Calculated properties

Compound	Symmetry	Case	Theory	Remark	Result	lab value
Ba2Ti2Se3Te3	P-6m2	on the lattice of Ba2Zr2Se3Te3	PBEsol	-	density of states within about 0.2 eV of the Fermi level 0.427 states/eV per atom	-
CaMgPt6O8	Pm-3	+2% biaxial strain in the (110) plane	MACE-MPA-0 (machine-learned potential)	-	energy relative to the unstrained cell 6.234 meV/atom; mean in-plane stress, positive in tension 4.255 GPa	-
RuOS	Pmn21	+1.6% biaxial strain in the (001) plane	GW (G₀W₀@PBE)	-	calculated band gap 2.02 eV	-
Co9S8	Fm-3m	+2.25% biaxial strain in the (001) plane, other dimensions held	PBEsol	-	density of states within about 0.4 eV of the Fermi level 0.505 states/eV per atom	-
Ge5Si3	P3m1	-1.2% uniaxial strain along [0001]	r2SCAN	-	volume 21.6 Å³ per atom	-
Mg2CdZnO4	P4mm	+0.8% uniaxial strain along [110]	PBEsol	-	mean transverse strain -0.270 %	-
SnPbSeTe	Pm	-	LDA	-	volume 29.2 Å³ per atom	-
V3PdHg8	P4/mmm	-	PBE	-	calculated band gap 0.00 eV	-
MgZn2SSe2	P3m1	-	r2SCAN	-	lowest optical phonon at the zone centre (negative if imaginary) 49.39 cm⁻¹; mean electronic relative permittivity 5.379; long-wavelength refractive index (mean over directions) 2.319; birefringence (extraordinary less ordinary index) -0.068	-
Hg2SSe	R3m	on the lattice of Cd2SSe	Stillinger-Weber (force field)	without LO-TO splitting	top optical phonon 343 cm⁻¹	-
GeSn2S3Se3	Cm	-	rev-vdW-DF2	-	calculated smallest direct gap 0.519 eV	-
MoAl2	I4/mmm	-	PBEsol	-	density 5.495 g/cm³; mean distance to the nearest neighbour 2.671 Å; lattice constant a 3.215 Å; lattice constant c 8.766 Å; mean distance from the Mo site to its 14 nearest neighbours 2.871 Å	-
CsBrF	I4/mmm	+1.5% biaxial strain in the (001) plane	PBE	-	mean electron mass 1.58 electron masses	-
Ge2CO6	C2	+3% shear strain between [010] and [100]	PBEsol	-	hole mass (harmonic mean over directions) 3.584 m_e; energy relative to the unstrained cell 1.067 meV/atom; shear stress 1.018 GPa	-
monoclinic Ba2BiTaO6	-	-	HSE06@PBE	-	calculated band gap 3.60 eV	Ba2BiTaO6 (R-3): band gap 3.2 eV (film, 40 nm, optical absorption)
FePdCo2	I4/mmm	+1.2% biaxial strain in the (001) plane	PBEsol	-	net moment 1.63 μB per atom	-
SnC3	P-4m2	+0.8% uniaxial strain along [001]	PET-OMAD-S+D3(BJ) (machine-learned potential)	-	volume 10.0 Å³ per atom	-
Sc2ZnSi	P4/mmm	at 4.5 GPa	AM05	-	density of states within about 0.2 eV of the Fermi level 0.631 states/eV per atom; mean Fermi velocity 2.947 10⁵ m/s	-
PbSnSe2	P4mm	-	rev-vdW-DF2	doubtful: the cell is unstable against strain in DFT	elastic constant C11 21.54 GPa; elastic constant C12 76.92 GPa; elastic constant C13 16.59 GPa; elastic constant C33 32.71 GPa; elastic constant C44 2.57 GPa	-
Hf2SnO6	C2	-	PBEsol	-	mean distance from the Hf site to its 4 nearest neighbours 1.930 Å	-
HgZnS2	P3m1	+1.6% uniaxial strain along [0001]	PBE	without LO-TO splitting	top optical phonon 300 cm⁻¹	-
ScGe2SbSe5	P3m1	-	rev-vdW-DF2	-	volume 24.1 Å³ per atom	-
GaAlBN3	P3m1	-	PBE	-	calculated band gap 2.99 eV	-
Al2PSb	R3m	+1% biaxial strain in the (0001) plane	PBEsol	-	calculated smallest direct gap 0.322 eV	-
Y2Ge2Te5	P-3m1	-	rVV10	-	density 5.508 g/cm³; mean distance to the nearest neighbour 3.032 Å; lattice constant a 4.365 Å; lattice constant c 17.56 Å; mean distance from the Y site to its 6 nearest neighbours 3.122 Å	-
In	I-43d	-1% biaxial strain in the (001) plane	r2SCAN	-	energy relative to the unstrained cell 1.357 meV/atom; mean in-plane stress, positive in tension -0.561 GPa	-
GeSSe	-	isolated sheet, +2% biaxial strain in its plane	WC	doubtful	ionization potential 6.54 eV	-
MnAu2	I4/mmm	+0.8% biaxial strain in the (001) plane	vdW-DF-cx	-	density of states within about 0.2 eV of the Fermi level 0.312 states/eV per atom; mean Fermi velocity 8.136 10⁵ m/s; spin polarisation near the Fermi level -3.54 %; largest spin moment on one atom 3.847 μB; energy relative to the unstrained cell 1.135 meV/atom; mean in-plane stress, positive in tension 1.441 GPa	unstrained MnAu2 (tetragonal, I4/mmm): ordered moment 3.04 μB (for Mn, 290 K)
cubic PbZrO3	Pm-3m	at 2 GPa	LDA	-	calculated smallest direct gap 2.357 eV	-
Ruddlesden–Popper Sr3V2O7	-	+2% uniaxial strain along [001], other dimensions held	rSCAN	-	density of states within about 0.4 eV of the Fermi level 0.313 states/eV per atom	-
Ga3AlP3Sb	Pmm2	-	LDA	doubtful	mean electron mass 0.17 electron masses	-
Mg5S3Te2	I-4m2	-	PET-OMat-S (machine-learned potential)	-	volume 27.1 Å³ per atom	-